SCAN run on Ge3Si5 (Cmm2) finished: computed largest E_g near the Fermi energy = 0.601 eV, computed occupied-unoccupied gap = 0.601 eV
PET-MAD-S 1.6 (machine-learned potential) run on D019 MoRh3, v_{Mo}^0, supercell size: 24 atoms, chemical potential limit: Mo-rich finished: defect formation enthalpy ΔH_f = 2.7 eV
DFT-PBE run on NbWO4 (I-4m2), (100) surface, 6.0 Å film finished: computed E_gap = 0.0 eV
DFT-PBE run on Zr2CSn MAX phase (P6_3/mmc) finished: average DOS within approximately ±0.4 eV of the Fermi level = 0.386 states/eV per atom
MACE-MPA-0 (machine-learned potential) run on Yb2SO (P4/mmm) finished: ΔE_mix vs. Fm-3m YbO and Fm-3m YbS = 363.4 meV atom⁻¹
DFT-PBEsol run on GaBO2S (Ima2), (010) surface plane, thickness t = 18.0 Å finished: ionization potential = 6.2 eV
DFT-PBE run on rock-salt YN (Fm-3m), (110) surface plane, thickness t = 20.8 Å finished: mean NN distance = 2.354 Å, distance between the top and bottom atomic planes of the slab = 18.86 Å, smallest interatomic separation = 2.262 Å
PET-MAD-S 1.6 (machine-learned potential) run on fluorite CdF2 (Fm-3m), (111) surface, 9.5 Å film finished: surface energy = 0.5 J m-2
DFT (LDA) run on beta-Si3N4, C_{N} (site 2 of 2), 12.5% C-doped finished: computed largest E_g near the Fermi energy = 2.812 eV, computed occupied-unoccupied gap = 0.000 eV [measured: undoped Si3N4 (amorphous): band gap 5.0 eV (stoichiometric)]
HSE06@PBE run on Li3AlGa2S3Se3 (Cm), (010) surface, 11.0 Å film finished: electron affinity χ = 3.3 eV
PET-OMat-S (machine-learned potential) run on VGe3 (Pm-3n), neutral V-on-Ge antisite, 32-atom cell, V-rich finished: defect formation enthalpy ΔH_f = -0.4 eV
DFT-PBE run on FeSe, two-dimensional crystal finished: average DOS within approximately ±0.4 eV of the Fermi level = 0.751 states/eV per atom
DFT-PBEsol run on Ni2Al5 (R-3m), Ge_{Al} (site 2 of 3), 1-in-20 replacement (remark: doubtful: the cell, or its vacuum, may be too small for this result) finished: mean distance between the dopant and its 12 nearest neighbours = 2.813 Å
DFT (LDA) run on PdAuAl4 (R-3m), (11-20) surface plane, thickness t = 6.4 Å finished: E_vac − E_F = 4.7 eV
rev-vdW-DF2 run on WMoSTe3 (P3m1), v_{Te}^0 (site 2 of 3), vs. pure elements, 24 atoms/cell finished: defect formation enthalpy ΔH_f = 2.4 eV
r2SCAN+rVV10 run on Sb2SeTe2 (R-3m), two-dimensional crystal, 2L finished: computed smallest direct gap = 0.571 eV [measured: bulk Sb2SeTe2 (alloy, R-3m): band gap 0.38 eV (4.2 K, infrared transmission)]